DFT results

1. C5H12Cl2N2Pd in #19: HSE06 hybrid DFT m_e* 3.82 m_e
2. β-USi2 in P6/mmm, +1% biaxial strain in the (10-10) plane: r2SCAN meta-GGA average volume per atom 18.2 Å^3/atom; vs expt.: unstrained USi2 (P6/mmm): volume 20.08 Å³/atom (diffraction)
3. Ti5Mn3 in #123: PET-OMat-S (machine-learned potential) B_0 136 GPa
4. La2Ir4GeSi3 in #115: PET-OMat-S (machine-learned potential) (remark: without LO-TO splitting) ω_max(Γ) 411 1/cm
5. Ag4Zn2SiGeSe4Te4 in #5: MACE-MPA-0 (machine-learned potential) (remark: without LO-TO splitting) ω_max(Γ) 340 1/cm
6. Lu2CCl2 in #164, at the lattice parameters of Sc2CCl2: HISS computed bandgap energy 1.62 eV
7. NbIr2 in Fd-3m: PET-OMat-S (machine-learned potential) heat of formation -0.24 eV/atom
8. Nb3Se in #223: HSE06 hybrid DFT heat of formation -0.28 eV/atom